Computed values

Task: estimate the r2SCAN, quasi-harmonic to first order result for post-perovskite calcium tin oxide.
Answer: r2SCAN-calculated average linear thermal expansivity at T = 300 K 9.0 10⁻⁶/K, mean α$_{L}$ (r²SCAN, 300–1000 K) 10.4 10⁻⁶/K, average Grüneisen parameter at 300 K (r2SCAN) 1.45 and α$_{V}$ B$_{T}$ (300 K, r²SCAN) 3.86 MPa/K

Task: estimate the r2SCAN, quasi-harmonic to first order result for GaCr$_{3}$V$_{3}$Ge (Ia$\bar{3}$).
Answer: r2SCAN-calculated average linear thermal expansivity at T = 300 K 12.1 10⁻⁶/K, mean α$_{L}$ (r²SCAN, 300–1000 K) 12.7 10⁻⁶/K, average Grüneisen parameter at 300 K (r2SCAN) 1.26 and α$_{V}$ B$_{T}$ (300 K, r²SCAN) 3.60 MPa/K

Task: estimate the r2SCAN, quasi-harmonic to first order result for Os11IrSi12 (P3).
Answer: r2SCAN-calculated average linear thermal expansivity at T = 300 K 3.7 10⁻⁶/K, mean α$_{L}$ (r²SCAN, 300–1000 K) 4.0 10⁻⁶/K, average Grüneisen parameter at 300 K (r2SCAN) 0.86 and α$_{V}$ B$_{T}$ (300 K, r²SCAN) 2.30 MPa/K

Task: estimate the r2SCAN, quasi-harmonic to first order result for sillimanite (Al$_{2}$SiO$_{5}$) (Pnma).
Answer: r2SCAN-calculated average linear thermal expansivity at T = 300 K 3.0 10⁻⁶/K, mean α$_{L}$ (r²SCAN, 300–1000 K) 4.6 10⁻⁶/K, average Grüneisen parameter at 300 K (r2SCAN) 0.59 and α$_{V}$ B$_{T}$ (300 K, r²SCAN) 1.46 MPa/K
As measured, it has a linear thermal expansion coefficient of 6 10⁻⁶/K (sillimanite, 298 to 1173 K) and a Grüneisen parameter of 0.771 (sillimanite, 298 K).

Q: What does r2SCAN, quasi-harmonic to first order give for Al$_{3}$Re$_{2}$Si (P4mm)?
A: The r2SCAN-calculated average linear thermal expansivity at T = 300 K is 7.1 10⁻⁶/K, the mean α$_{L}$ (r²SCAN, 300–1000 K) is 7.8 10⁻⁶/K, the average Grüneisen parameter at 300 K (r2SCAN) is 1.62 and the α$_{V}$ B$_{T}$ (300 K, r²SCAN) is 4.28 MPa/K.

Q: What does r2SCAN, quasi-harmonic to first order give for SnPbZn$_{12}$Nd$_{4}$Ge$_{4}$ (Pm)?
A: The r2SCAN-calculated average linear thermal expansivity at T = 300 K is 19.6 10⁻⁶/K, the average Grüneisen parameter at 300 K (r2SCAN) is 2.23 and the α$_{V}$ B$_{T}$ (300 K, r²SCAN) is 4.53 MPa/K.

Task: estimate the r2SCAN, quasi-harmonic to first order result for pyrochlore Pt$_{2}$Y$_{2}$O$_{7}$.
Answer: r2SCAN-calculated average linear thermal expansivity at T = 300 K 6.0 10⁻⁶/K, mean α$_{L}$ (r²SCAN, 300–1000 K) 7.3 10⁻⁶/K, average Grüneisen parameter at 300 K (r2SCAN) 1.44 and α$_{V}$ B$_{T}$ (300 K, r²SCAN) 3.70 MPa/K

Q: What does r2SCAN, quasi-harmonic to first order give for ScCoC2 (P4/nmm)?
A: The r2SCAN-calculated average linear thermal expansivity at T = 300 K is 7.3 10⁻⁶/K, the mean α$_{L}$ (r²SCAN, 300–1000 K) is 8.8 10⁻⁶/K, the average Grüneisen parameter at 300 K (r2SCAN) is 1.53 and the α$_{V}$ B$_{T}$ (300 K, r²SCAN) is 4.58 MPa/K.

Q: What does r2SCAN, quasi-harmonic to first order give for Al$_{31}$BeAs$_{32}$ (P$\bar{4}$3m)?
A: The r2SCAN-calculated average linear thermal expansivity at T = 300 K is 4.7 10⁻⁶/K, the mean α$_{L}$ (r²SCAN, 300–1000 K) is 5.6 10⁻⁶/K, the average Grüneisen parameter at 300 K (r2SCAN) is 0.66 and the α$_{V}$ B$_{T}$ (300 K, r²SCAN) is 1.05 MPa/K.

Q: What does r2SCAN+rVV10, quasi-harmonic to first order give for SnGa$_{2}$ZnAs$_{4}$ (I$\bar{4}$)?
A: The r2SCAN-calculated average linear thermal expansivity at T = 300 K is 6.4 10⁻⁶/K, the mean α$_{L}$ (r²SCAN, 300–1000 K) is 6.8 10⁻⁶/K, the average Grüneisen parameter at 300 K (r2SCAN) is 0.81 and the α$_{V}$ B$_{T}$ (300 K, r²SCAN) is 1.32 MPa/K.

Task: estimate the r2SCAN, quasi-harmonic to first order result for AlLa$_{3}$O$_{6}$ (Cmc2$_{1}$).
Answer: r2SCAN-calculated average linear thermal expansivity at T = 300 K 9.2 10⁻⁶/K, mean α$_{L}$ (r²SCAN, 300–1000 K) 10.2 10⁻⁶/K, average Grüneisen parameter at 300 K (r2SCAN) 1.56 and α$_{V}$ B$_{T}$ (300 K, r²SCAN) 3.33 MPa/K

Task: estimate the r2SCAN, quasi-harmonic to first order result for lutetium pyrosilicate (P2$_{1}$/c).
Answer: r2SCAN-calculated average linear thermal expansivity at T = 300 K 2.2 10⁻⁶/K, mean α$_{L}$ (r²SCAN, 300–1000 K) 3.3 10⁻⁶/K, average Grüneisen parameter at 300 K (r2SCAN) 0.43 and α$_{V}$ B$_{T}$ (300 K, r²SCAN) 0.98 MPa/K
Experiment gives Lu2Si2O7 (C2/m) a linear thermal expansion coefficient of 5.4 10⁻⁶/K (polycrystal, 295 to 1523 K, dilatometry up to 1250 °C).

Q: What does r2SCAN, quasi-harmonic to first order give for Y$_{2}$B$_{5}$ (P2$_{1}$/c)?
A: The r2SCAN-calculated average linear thermal expansivity at T = 300 K is 5.7 10⁻⁶/K, the mean α$_{L}$ (r²SCAN, 300–1000 K) is 7.6 10⁻⁶/K, the average Grüneisen parameter at 300 K (r2SCAN) is 1.02 and the α$_{V}$ B$_{T}$ (300 K, r²SCAN) is 2.16 MPa/K.

Q: What does r2SCAN+rVV10, quasi-harmonic to first order give for BiLiSe$_{2}$ (R$\bar{3}$m)?
A: The r2SCAN-calculated average linear thermal expansivity at T = 300 K is 27.5 10⁻⁶/K, the average Grüneisen parameter at 300 K (r2SCAN) is 2.04 and the α$_{V}$ B$_{T}$ (300 K, r²SCAN) is 3.41 MPa/K.

Task: estimate the r2SCAN, quasi-harmonic to first order result for Zn$_{9}$Co$_{4}$ (I$\bar{4}$3m).
Answer: r2SCAN-calculated average linear thermal expansivity at T = 300 K 15.8 10⁻⁶/K, mean α$_{L}$ (r²SCAN, 300–1000 K) 16.4 10⁻⁶/K, average Grüneisen parameter at 300 K (r2SCAN) 1.78 and α$_{V}$ B$_{T}$ (300 K, r²SCAN) 5.40 MPa/K

Task: estimate the r2SCAN, quasi-harmonic to first order result for CaThTa2O8 (C2).
Answer: r2SCAN-calculated average linear thermal expansivity at T = 300 K 9.2 10⁻⁶/K, average Grüneisen parameter at 300 K (r2SCAN) 1.54, α$_{V}$ B$_{T}$ (300 K, r²SCAN) 3.76 MPa/K, linear thermal expansion coefficient along the a axis at 300 K (r2SCAN) 2.7 10⁻⁶/K, linear thermal expansion coefficient along the b axis at 300 K (r2SCAN) 12.5 10⁻⁶/K and r²SCAN linear thermal expansion coefficient α$_{c}$ at 300 K 10.4 10⁻⁶/K

Q: What does r2SCAN, quasi-harmonic to first order give for AgYO$_{2}$ (P2$_{1}$/c)?
A: The r2SCAN-calculated average linear thermal expansivity at T = 300 K is 6.4 10⁻⁶/K, the mean α$_{L}$ (r²SCAN, 300–1000 K) is 7.3 10⁻⁶/K, the average Grüneisen parameter at 300 K (r2SCAN) is 0.89 and the α$_{V}$ B$_{T}$ (300 K, r²SCAN) is 2.18 MPa/K.

Q: What does r2SCAN, quasi-harmonic to first order give for Sc$_{2}$Zn$_{2}$O$_{5}$ (R3m)?
A: The r2SCAN-calculated average linear thermal expansivity at T = 300 K is 5.8 10⁻⁶/K, the mean α$_{L}$ (r²SCAN, 300–1000 K) is 7.3 10⁻⁶/K, the average Grüneisen parameter at 300 K (r2SCAN) is 1.03 and the α$_{V}$ B$_{T}$ (300 K, r²SCAN) is 2.74 MPa/K.

Task: estimate the r2SCAN, quasi-harmonic to first order result for PbZn$_{6}$Nd$_{2}$Ge$_{2}$ (Amm2).
Answer: r2SCAN-calculated average linear thermal expansivity at T = 300 K 20.7 10⁻⁶/K, average Grüneisen parameter at 300 K (r2SCAN) 2.33 and α$_{V}$ B$_{T}$ (300 K, r²SCAN) 4.73 MPa/K

Q: What does r2SCAN, quasi-harmonic to first order give for scheelite-type yttrium arsenate?
A: The r2SCAN-calculated average linear thermal expansivity at T = 300 K is 6.8 10⁻⁶/K, the mean α$_{L}$ (r²SCAN, 300–1000 K) is 8.1 10⁻⁶/K, the average Grüneisen parameter at 300 K (r2SCAN) is 1.23 and the α$_{V}$ B$_{T}$ (300 K, r²SCAN) is 3.14 MPa/K.

Task: estimate the r2SCAN, quasi-harmonic to first order result for MnGeO$_{4}$ (Pmn2$_{1}$).
Answer: r2SCAN-calculated average linear thermal expansivity at T = 300 K 5.1 10⁻⁶/K, mean α$_{L}$ (r²SCAN, 300–1000 K) 6.8 10⁻⁶/K, average Grüneisen parameter at 300 K (r2SCAN) 1.20 and α$_{V}$ B$_{T}$ (300 K, r²SCAN) 3.68 MPa/K

Q: What does r2SCAN, quasi-harmonic to first order give for SrCa3Al6O12 (R3m)?
A: The r2SCAN-calculated average linear thermal expansivity at T = 300 K is 4.2 10⁻⁶/K, the mean α$_{L}$ (r²SCAN, 300–1000 K) is 5.8 10⁻⁶/K, the average Grüneisen parameter at 300 K (r2SCAN) is 0.36 and the α$_{V}$ B$_{T}$ (300 K, r²SCAN) is 0.62 MPa/K.

Task: estimate the r2SCAN, quasi-harmonic to first order result for YRhB2O6 (C2/c).
Answer: r2SCAN-calculated average linear thermal expansivity at T = 300 K 5.9 10⁻⁶/K, mean α$_{L}$ (r²SCAN, 300–1000 K) 7.9 10⁻⁶/K, average Grüneisen parameter at 300 K (r2SCAN) 1.37 and α$_{V}$ B$_{T}$ (300 K, r²SCAN) 3.75 MPa/K

Q: What does r2SCAN, quasi-harmonic to first order give for D011 nickel trialuminide?
A: The r2SCAN-calculated average linear thermal expansivity at T = 300 K is 11.6 10⁻⁶/K, the mean α$_{L}$ (r²SCAN, 300–1000 K) is 12.7 10⁻⁶/K, the average Grüneisen parameter at 300 K (r2SCAN) is 1.65 and the α$_{V}$ B$_{T}$ (300 K, r²SCAN) is 4.23 MPa/K.

Q: What does r2SCAN, quasi-harmonic to first order give for Ga$_{4}$Ni$_{8}$HfMg$_{3}$ (Pmmm)?
A: The r2SCAN-calculated average linear thermal expansivity at T = 300 K is 14.9 10⁻⁶/K, the mean α$_{L}$ (r²SCAN, 300–1000 K) is 15.7 10⁻⁶/K, the average Grüneisen parameter at 300 K (r2SCAN) is 2.06 and the α$_{V}$ B$_{T}$ (300 K, r²SCAN) is 6.25 MPa/K.

Task: estimate the r2SCAN, quasi-harmonic to first order result for CdCaCs$_{2}$F$_{6}$ (Fm$\bar{3}$m).
Answer: r2SCAN-calculated average linear thermal expansivity at T = 300 K 15.4 10⁻⁶/K, mean α$_{L}$ (r²SCAN, 300–1000 K) 16.6 10⁻⁶/K, average Grüneisen parameter at 300 K (r2SCAN) 1.28 and α$_{V}$ B$_{T}$ (300 K, r²SCAN) 2.67 MPa/K

Task: estimate the r2SCAN, quasi-harmonic to first order result for spinel magnesium gallate.
Answer: r2SCAN-calculated average linear thermal expansivity at T = 300 K 6.6 10⁻⁶/K, mean α$_{L}$ (r²SCAN, 300–1000 K) 8.4 10⁻⁶/K, average Grüneisen parameter at 300 K (r2SCAN) 1.23 and α$_{V}$ B$_{T}$ (300 K, r²SCAN) 3.60 MPa/K
In experiments on it, the linear thermal expansion coefficient is 6 10⁻⁶/K (spinel, single crystal, 298 K, dilatometry).

Q: What does r2SCAN, quasi-harmonic to first order give for phenakite (beryllium silicate)?
A: The r2SCAN-calculated average linear thermal expansivity at T = 300 K is 3.1 10⁻⁶/K, the mean α$_{L}$ (r²SCAN, 300–1000 K) is 5.6 10⁻⁶/K, the average Grüneisen parameter at 300 K (r2SCAN) is 0.67 and the α$_{V}$ B$_{T}$ (300 K, r²SCAN) is 1.71 MPa/K.
In experiments on it, the linear thermal expansion coefficient is 6.39 10⁻⁶/K (phenacite) and the Grüneisen parameter is 1.02 (phenacite, high-temperature limit, thermal expansion).

Q: What does r2SCAN, quasi-harmonic to first order give for Mn$_{3}$B$_{4}$ (Immm)?
A: The r2SCAN-calculated average linear thermal expansivity at T = 300 K is 7.3 10⁻⁶/K, the mean α$_{L}$ (r²SCAN, 300–1000 K) is 9.4 10⁻⁶/K, the average Grüneisen parameter at 300 K (r2SCAN) is 1.41 and the α$_{V}$ B$_{T}$ (300 K, r²SCAN) is 4.92 MPa/K.

Q: What does r2SCAN, quasi-harmonic to first order give for Mg7Be5Si6O24 (P1)?
A: The r2SCAN-calculated average linear thermal expansivity at T = 300 K is 2.1 10⁻⁶/K, the mean α$_{L}$ (r²SCAN, 300–1000 K) is 4.2 10⁻⁶/K, the average Grüneisen parameter at 300 K (r2SCAN) is 0.36 and the α$_{V}$ B$_{T}$ (300 K, r²SCAN) is 0.86 MPa/K.

Task: estimate the r2SCAN, quasi-harmonic to first order result for V$_{2}$Mg$_{4}$O$_{9}$ (P$\bar{3}$c1).
Answer: r2SCAN-calculated average linear thermal expansivity at T = 300 K 10.1 10⁻⁶/K, mean α$_{L}$ (r²SCAN, 300–1000 K) 12.1 10⁻⁶/K, average Grüneisen parameter at 300 K (r2SCAN) 1.63 and α$_{V}$ B$_{T}$ (300 K, r²SCAN) 4.94 MPa/K

Task: estimate the r2SCAN+rVV10, quasi-harmonic to first order result for AgScTe2 (P-3m1).
Answer: r2SCAN-calculated average linear thermal expansivity at T = 300 K 18.4 10⁻⁶/K, average Grüneisen parameter at 300 K (r2SCAN) 2.11 and α$_{V}$ B$_{T}$ (300 K, r²SCAN) 3.25 MPa/K